FeCo$_{2}$Pt$_{4}$Ni in P2/m, +1% biaxial strain in the (100) plane, other dimensions held
functional: N12
net magnetic moment μ: 1.06 μB/atom

Fe$_{2}$NiPtGe$_{8}$ in Immm, on the lattice of Fe2CoNiGe8
functional: DFT-HSE06
density of states within about 0.4 eV of the Fermi energy: 0.145 states/eV per atom
DOS spin polarization near E$_{F}$: 43.52 %
max. atomic spin moment m$_{s}$: 1.407 Bohr magnetons

CuSbF$_{6}$ in P-3m1
functional: DFT-r2SCAN
remark: doubtful: it includes the strain energy of another functional's geometry
E$_{f}$: -2.09 eV per atom

ScCr$_{2}$AlO$_{6}$ in R3
functional: DFT-PBEsol
E$_{f}$: -2.67 eV per atom

Mn$_{4}$GeC$_{2}$As in P-6m2
functional: DFT-PBEsol
V/N: 10.7 Å3/atom

Rh$_{5}$Al$_{3}$ in Cmmm
functional: DFT-HSE06
E$_{f}$: -0.96 eV per atom

NaNCO in R-3
functional: r2SCAN+D3(BJ)
remark: doubtful
conduction-band effective mass: 2.70 mₑ

CoCu$_{4}$Al$_{7}$ in Cmm2
functional: MACE-MPA-0 (machine-learned potential)
remark: without LO-TO splitting
highest phonon wavenumber at q = 0 (without LO–TO splitting): 354 cm⁻¹

Ti$_{4}$Ta$_{4}$TeSe$_{3}$ in I4mm, on the lattice of Hf4Ta4TeSe3
functional: r2SCAN+D3(BJ)
density of states within about 0.4 eV of the Fermi energy: 0.676 states/eV per atom
Hill-averaged shear modulus G$_{H}$: 34.40 GPa
Young's modulus (Voigt–Reuss–Hill average): 79.47 GPa
elastic tensor component C$_{13}$: 7.81 GPa
elastic tensor component C$_{44}$: 20.51 GPa
transverse acoustic velocity v$_{T}$ in polycrystalline form: 2.003 km/s

Ca$_{2}$RuCoSn$_{4}$ in Amm2, +1.5% biaxial strain in the (001) plane
functional: TASK
computed energy gap: 0.00 eV

CeIrGa$_{3}$ in I4mm
functional: DFT-PBEsol
computed energy gap: 0.00 eV

C$_{6}$H$_{4}$F$_{8}$N$_{2}$O$_{6}$ in P-1, +1.6% biaxial strain in the (100) plane
functional: r2SCAN+D3(BJ)
V/N: 10.8 Å3/atom
experiment: unstrained C6H4F8N2O6 (P-1): volume 11.69 Å³/atom (293 K, diffraction)

Sr$_{2}$MgO$_{2}$I$_{2}$ in C2/m, +2% biaxial strain in the (001) plane
functional: DFT-HSE06
computed energy gap: 4.50 eV

Zr$_{2}$Sn in Pnma
functional: OFR2
density of states within about 0.4 eV of the Fermi energy: 0.854 states/eV per atom
total-energy difference E − E_I4/mcm: -40.54 meV/atom

In$_{5}$AlP$_{5}$Sb in P3m1, -1% uniaxial strain along [1-100]
functional: DFT-PBEsol
strain energy: 0.498 meV/atom
uniaxial stress (tension positive): -0.716 GPa

C$_{4}$H$_{9}$N$_{7}$ in P2$_{1}$/m, at 6 GPa
functional: HSEsol
computed minimum direct energy gap: 5.852 eV

TaMoSi2C4 in P3m1
functional: PET-OMat-S (machine-learned potential)
lowest zone-centre optic mode frequency (negative when imaginary): 34.07 cm⁻¹

Hf$_{6}$C$_{2}$B in P-31m, P-31m order with 33% unlike pairs
functional: DFT-r2SCAN
calculated density: 12.11 g cm⁻³
mean nearest-neighbor separation: 2.279 Å
a-axis length: 5.727 Å
cell parameter along the c axis: 10.68 Å

Y$_{4}$AlSb$_{5}$ in I4/m
functional: DFT-r2SCAN
a-axis length: 9.693 Å
cell parameter along the c axis: 6.172 Å
calculated density: 5.679 g cm⁻³
mean nearest-neighbor separation: 2.985 Å

Pd4PtS in C2/m
functional: DFT-PBEsol
V/N: 14.5 Å3/atom

Ir$_{2}$B$_{3}$ in P6$_{3}$/mmc
functional: HSE03
elastic tensor component C$_{33}$: 852.1 GPa
elastic tensor component C$_{44}$: 130.6 GPa
Poisson's ratio (Voigt–Reuss–Hill average): 0.329
longitudinal acoustic velocity (polycrystalline average): 5.860 km/s
transverse acoustic velocity v$_{T}$ in polycrystalline form: 2.957 km/s
θ$_{D}$^el: 457.6 K

InAl$_{5}$P$_{2}$As$_{4}$ in P3m1, -1.5% biaxial strain in the (0001) plane
functional: HSE06+BSE
50th-percentile optical transition energy: 4.515 eV

VPtGa in Cmcm, -3% uniaxial strain along [010]
functional: MACE-MPA-0 (machine-learned potential)
V/N: 14.5 Å3/atom

Sc$_{2}$Te in P-3m1
functional: rev-vdW-DF2
E$_{f}$: -0.60 eV per atom